DFT results

Rb₄Tl₂PbHg₈CdS₁₆ (space group F222) / r2SCAN / electronic permittivity 5.75
K₈Sr₈PbSn₇HCl₃₈F (space group P1) / r²SCAN+rVV10 / shear modulus 14 GPa
MgAl2O4 (space group Pmma) / r2SCAN / volume 9.5 Å³ per atom [measured: MgAl2O4 (Fd-3m): volume 9.42 Å³/atom (diffraction)]
Ta₂O₅ (space group C2/m) / r2SCAN / shear modulus 64 GPa / Young's modulus 174 GPa [measured: Ta2O5 (phase not stated): shear modulus 58 GPa (effective C44 of textured sputtered film, surface acoustic waves), Young's modulus 140 GPa (deposited film)]
Ni₂TlPb₂Bi₄ (space group Pmn2₁) / r2SCAN / density 9.91 g/cm³ / energy above competing phases 37 meV/atom / cohesive energy 2.90 eV/atom / states at Fermi level 0.52 per eV per atom
Cu₂Ti₃O₈ (space group C2/m) / r²SCAN+U+rVV10 / volume 10.8 Å³ per atom
Li₇Cu(SO₄)₄·4H₂O (space group P1) / r2SCAN / density 2.28 g/cm³ / energy above competing phases 16 meV/atom / cohesive energy 4.20 eV/atom
Pb₃As₂S₈ (space group R-3c) / HSE06 with spin-orbit coupling / excess of the least direct gap over the band gap by HSE06 with spin-orbit coupling 0.19 eV / narrowing of HSE06's band gap by spin-orbit coupling 0.26 eV
Zr₅Ge₃ (space group P6₃/mcm) / r2SCAN / lowest plasma frequency of any direction 2.43 eV / highest plasma frequency of any direction 3.37 eV / plasma frequency along a 2.43 eV / plasma frequency along b 2.43 eV / plasma frequency along c 3.37 eV / root-mean-square Fermi velocity 3.76 10⁵ m/s
Mn₂Co₂GeSi (space group P2₁/m) / r2SCAN / bulk modulus 164 GPa
YGa₂Al (space group P-3m1), (0001)-oriented surface / r2SCAN / surface energy 0.96 J/m²
AgCo3O6 (space group Cmcm) / r2SCAN / formation energy -1.01 eV per atom
TaW₂Mo (space group Immm), (112)-oriented surface / r2SCAN / surface energy 3.28 J/m²
CaGeSCl (space group P-3m1) / r2SCAN / shear modulus 12 GPa / Young's modulus 30 GPa
Li4Sc3Zr7Ir8Cu3Sn6Sb4 (space group P2) / r2SCAN / formation energy -0.81 eV per atom
Be₄ZrN₄ (space group Cmcm) / r2SCAN / density 4.09 g/cm³ / energy above competing phases 59 meV/atom / cohesive energy 5.76 eV/atom
NaHTeOF₆ (space group P1) / r²SCAN+rVV10 / density 3.34 g/cm³ / energy above competing phases 29 meV/atom / cohesive energy 3.53 eV/atom
Cs₂MgO₂ (space group Ibam) / r2SCAN / formation energy -1.80 eV per atom
In₄AsP₃ (space group I-42m), (101)-oriented surface / r²SCAN+rVV10 / surface energy 1.00 J/m²
HoGa₂ (space group Imma) / HSE06 (remark: 4f levels left out) / theoretical band gap 0.00 eV
MgCdTe₂ (space group P-3m1) / r²SCAN+rVV10 / shear modulus 16 GPa / Young's modulus 44 GPa
Ba₂BiZnO₆ (space group Fm-3m) / r2SCAN / net magnetic moment 0.10 μB per atom
YIr₄B₄ (space group P4₂/n), spin polarisation off / r2SCAN / formation energy -0.62 eV per atom
Ba₇V₄O₁₇ (space group R-3m) / HSE06 / net magnetic moment 0.00 μB per atom
Cu₂Ni₈Te₉ (space group P4) / r2SCAN / volume 22.6 Å³ per atom
Ca₃SbN (space group Cmcm), (131)-oriented surface / r2SCAN / surface energy 0.57 J/m²
Ag₃Hg₂Zn₂ (space group I4/mmm), (001)-oriented surface, slab: large / r2SCAN / adsorption energy of OH by r2SCAN 0.53 eV / adsorption energy of OOH by r2SCAN 3.93 eV / adsorption energy of OH less that of OOH by r2SCAN -3.4 eV
Mg₂Sn₅Se₁₂ (space group P2/m) / HSE06 / theoretical least direct gap 1.18 eV
KNbTe₂ (space group P6₃/mmc) / HSE06 / theoretical least direct gap 0.96 eV / theoretical band gap with spin-orbit coupling 0.83 eV
Ga18Se17 (space group C2/m) / r²SCAN+rVV10 / net magnetic moment 0.00 μB per atom
Rb₂Na₂Bi₂Ge₂O₇(CO₃)₂ (space group C2) / r2SCAN / density 4.95 g/cm³ / energy above competing phases 28 meV/atom / cohesive energy 4.67 eV/atom
Hf₃Pd₂CuInSn₂ (space group P3m1) / r2SCAN / shear modulus 66 GPa / Young's modulus 169 GPa